Calculated properties

compound  space group  case  theory  remark  result  measured
NbRhNi(100) surface  #38  17.3 Å film  DFT (r2SCAN)  -  electronic density of states near the Fermi level (within about 0.2 eV) 0.638 states/eV per atom  -
Fe2P2O7  #12  -  MACE-MPA-0 (machine-learned potential)  doubtful: it relaxed to a cell whose proportions differ from the given one's by over 8%  cell volume per atom 12 A^3/atom  Fe2P2O7 (P21/c): volume = 10.37 Å³/atom (296 K, diffraction)
NaHgPO4  Cmcm  Si substituting for P, 1 in 4  DFT-LDA  -  computed largest Eg near the Fermi energy 1.532 eV; computed energy of the lowest unoccupied state relative to the highest occupied state 0.000 eV  -
AgSn2Sb  #166  substitutional Bi on the Sn site (Bi_Sn), 1 in 14  BEEF-vdW  doubtful: it includes the strain energy of another functional's geometry  ΔE_sub 0.1 eV  -